First-principles data

compound	space group	system	functional	remark	result
Hf3B5Bi	P-6m2	-	PBEsol	-	magnetic moment 0.00 μB/atom
Ti14SnV8CH3Se42	R3	-	r2SCAN+rVV10	-	volume 22.8 Å³/atom
perovskite YGaO3	Pnma	-	evGW0	-	theoretical band gap 6.67 eV
Sr2CdS3	Pnma	-	r2SCAN+rVV10	-	formation energy -1.88 eV/atom
L12 Pd3Au	-	boron interstitial	r²SCAN	in a cell of 16 atoms	binding energy of one added B atom 1.45 eV; volume that one added B atom takes up 7.2 Å³
Mg3BeGa8Te16	P-4	-	r²SCAN	-	formation energy -0.55 eV/atom
Ca7Mn8Si17O48	P1	-	r2SCAN+U	-	bulk modulus 97 GPa
CaTa2O4(111) slab	Cmcm	-	r²SCAN	-	ionization potential 3.40 eV
Y3IrC	Cmcm	-	r²SCAN	the magnetic order is undecided	magnetic moment 0.06 μB/atom
Li2BeO2	Ibam	-	r²SCAN	-	formation energy -2.37 eV/atom
BaAl2ON2	Pca2_1	-	r2SCAN+rVV10	-	volume 14.2 Å³/atom
Ca2ZnMn2(CN2)5	C2/m	-	r2SCANh	-	magnetic moment 0.00 μB/atom
CsAs2S3	Pmmn	-	r²SCAN	-	magnetic moment 0.00 μB/atom
ScZrNbAl3	R3m	-	r²SCAN	-	density 4.55 g/cm³; energy above competing phases 42 meV/atom; cohesive energy 4.94 eV/atom; states at Fermi level 0.62 per eV per atom
CsSc2ThAsTe3(0001) slab	P-3m1	-	r²SCAN	-	surface energy 0.34 J/m2
BaSr2Ca2Si2N6	C2/c	-	r²SCAN	-	shear modulus 42 GPa; Young's modulus 108 GPa
Ni	Pm-3n	-	r²SCAN	-	formation energy 0.17 eV/atom
CaNiPd4Zn4	P4/m	-	r²SCAN	-	formation energy -0.47 eV/atom
Y3BeBS7	P63	-	DD-r2SCANH with spin-orbit coupling	-	theoretical band gap 2.93 eV
Ag5Sb(301) slab	Pmmn	slab: large	RPBE	-	adsorption energy of S by RPBE -0.35 eV
CaLu2O4	Pnma	site: Lu	PBEsol ΔSCF, scaled to measurement	-	estimated energy of Ce³⁺'s lowest 4f-5d absorption 2.50 eV
Hf9Si8N16	C2/m	-	r²SCAN	-	formation energy -1.38 eV/atom
K7Nb8O24(211) slab	Pm-3m	-	r²SCAN	-	surface energy 0.89 J/m2
GeTe	Pnma	-	HSE06	-	theoretical least direct gap 0.84 eV